rVV10 run on GeBiSbTe4 in R3m, -1.6% (0001) biaxial strain finished: lattice constant a = 4.331 Å, lattice constant c = 41.56 Å, density = 6.743 g/cm³, mean distance to the nearest neighbour = 3.049 Å, shortest distance from Bi to its first shell of neighbours = 3.096 Å, longest distance from Bi to its first shell of neighbours = 3.375 Å
PET-OMAD-S (machine-learned potential) run on Na2Nb3S6Te in P-62m finished: lowest optical phonon at the zone centre (negative if imaginary) = 19.28 cm⁻¹
vdW-DF-C09 run on Ta5MoN6 in P-6m2 finished: density of states within about 0.4 eV of the Fermi level = 0.174 states/eV per atom
SevenNet-l3i5 (machine-learned potential) run on Al3Ni2 in R-3m, +2% (11-20) biaxial strain finished: energy relative to the unstrained cell = 5.518 meV/atom, mean in-plane stress, positive in tension = 3.164 GPa
DFT (PBEsol) run on GaAlO3 in R3c, +1% uniaxial strain along [1-100], other dimensions held finished: energy relative to the unstrained cell = 1.195 meV/atom, uniaxial stress, positive in tension = 4.131 GPa
DFT (r2SCAN) run on MnZnTe2 in P-3m1 (remark: not the ground state; doubtful: it includes the strain energy of another functional's geometry) finished: energy of formation = -0.33 eV per atom
DFT (PBEsol) run on zirconium mononitride (ZrN) in P6_3/mmc, uniaxial [0001] strain of -0.5% finished: density of states within about 0.2 eV of the Fermi level = 0.359 states/eV per atom, mean Fermi velocity = 4.675 10⁵ m/s, energy relative to the unstrained cell = 0.526 meV/atom, uniaxial stress, positive in tension = -2.679 GPa
MACE-MPA-0+D3(BJ) (machine-learned potential) run on ordered Ga0.25Al0.75N in Cm, -2.25% (001) biaxial strain finished: energy relative to the unstrained cell = 12.01 meV/atom, mean in-plane stress, positive in tension = -8.237 GPa
DFT (PBEsol) run on RuSe2 in Pnnm, on the lattice of FeSe2 (remark: without LO-TO splitting) finished: top optical phonon = 356 cm⁻¹
SCAN run on AgAl in P-6m2, +1.6% (0001) biaxial strain finished: volume = 16.5 Å³ per atom [measured: unstrained AgAl (R-3m): volume 17.18 Å³/atom (diffraction)]
LAK run on TaNb2N3 in C2/m, under 5 GPa finished: density of states within about 0.4 eV of the Fermi level = 0.354 states/eV per atom
LAK run on In2GaAlS6 in P-6m2 finished: calculated band gap = 1.28 eV
SevenNet-0 (machine-learned potential) run on ordered Ta0.25Nb0.75WMo in Cm, uniaxial [100] strain of +3% finished: energy relative to the unstrained cell = 3.629 meV/atom, uniaxial stress, positive in tension = 2.279 GPa
DFT (PBEsol) run on CCTO (CCTO), +1.5% (111) biaxial strain finished: lattice constant a = 7.413 Å, density = 5.009 g/cm³, mean distance to the nearest neighbour = 1.989 Å, shortest distance from Ca to its first shell of neighbours = 2.582 Å, longest distance from Ca to its first shell of neighbours = 2.620 Å, strain normal to the (111) plane = -1.291 % [measured: unstrained CaCu3Ti4O12 (cubic ordered perovskite, Im-3): a = 7.396 Å (300 K, synchrotron powder XRD)]
DFT (PBEsol) run on GeSi2N4 in Pm, uniaxial strain ∥ [001]: +1.6%, transverse dimensions constant (remark: doubtful) finished: energy relative to the unstrained cell = 3.065 meV/atom
PBEsol+U run on ordered Cd0.5Zn0.5O in R3m (remark: doubtful: so small a gap may close between the k-points) finished: calculated band gap = 0.09 eV
DFT (r2SCAN) run on Sr2CuO3 in Immm, +1.5% uniaxial strain along [010] finished: volume = 14.7 Å³ per atom [measured: unstrained Sr2CuO3 (Immm): volume 14.54 Å³/atom (diffraction)]
LAK run on ordered Ge0.5Si0.5O2 in P-6m2, under 8 GPa (remark: doubtful) finished: hole mass (harmonic mean over directions) = 2.455 m_e
r2SCAN+rVV10 run on zinc tin trioxide (ZnSnO3) in R3m, +1.2% (0001) biaxial strain finished: energy relative to the unstrained cell = 2.284 meV/atom, mean in-plane stress, positive in tension = 2.759 GPa
DFT (PBEsol) run on CuPt-ordered GaP0.5As0.5 finished: lowest optical phonon at the zone centre (negative if imaginary) = 65.63 cm⁻¹
GW (G0W0@LDA) run on dipotassium telluride (K2Te) in Fm-3m finished: calculated smallest direct gap = 3.590 eV
LDA (VWN) run on B1 tantalum monocarbide finished: density of states within about 0.2 eV of the Fermi level = 0.324 states/eV per atom, mean Fermi velocity = 9.339 10⁵ m/s
LAK run on Hf3W3Ga2 in R32, +1.5% (0001) biaxial strain finished: density of states within about 0.2 eV of the Fermi level = 0.847 states/eV per atom
PET-OMAD-S (machine-learned potential) run on t-zirconium oxide, uniaxial [100] strain of -1% finished: volume = 11.0 Å³ per atom [measured: unstrained ZrO2 (P42/nmc): volume 11.16 Å³/atom (diffraction)]